First-principles data

[DFT-PBEsol] NiPrO2 (space group P4/mmm): average volume per atom = 11.8 Å^3/atom
[DFT-HSE06] NaB6C (space group Amm2): average volume per atom = 8.0 Å^3/atom
[optB86b-vdW] Sn2Re2Se5Te3 (space group P3m1) (remark: doubtful: the average over energy may be far from the value at the Fermi level itself, and can even change the other way): electronic DOS in a window of about ±0.4 eV centered on the Fermi energy = 0.580 states/eV per atom
[DFT-r2SCAN] Ta2BiGaO8 (space group Cm): heat of formation = -2.52 eV per atom
[DFT-PBEsol] α-Ga2O3, (10-10) plane strained biaxially by +1.2%: average volume per atom = 9.9 Å^3/atom [lab value: unstrained Ga2O3 (C2/m): volume 10.44 Å³/atom (273 K, diffraction)]
[DFT-r2SCAN] SnSc8P6 (space group R-3), P = 1.5 GPa: single-crystal elastic constant C33 = 88.96 GPa, single-crystal elastic constant C44 = 52.50 GPa, ν (Hill average) = 0.259, isotropic aggregate V_P = 5.784 km/s, transverse acoustic velocity v_T in polycrystalline form = 3.299 km/s, Debye temperature from elastic wave velocities = 394.1 K
[DFT-r2SCAN] ordered PbS0.5Se0.5 (space group I41/amd): ρ = 7.761 g/cm³, mean distance to the closest neighbouring atom = 2.984 angstrom, lattice parameter a = 6.084 angstrom, lattice constant c = 12.15 angstrom, average distance from the Pb site to its 6 nearest neighbors = 3.041 angstrom
[DFT-HSE06] AlRu3YSb (space group P-6m2) (remark: doubtful): heat of formation = -0.46 eV per atom